Computed values

Calculations on PtTi (space group P4/mmm) with DFT-PBEsol yield a volume of 15.0 Å³ per atom. When PtTi (Pm-3m) is measured, the volume is 16.26 Å³/atom (diffraction).

Calculations on MnAg₂SiS₄ (space group I4̄2m) with DFT-PBEsol yield a volume of 20.5 Å³ per atom.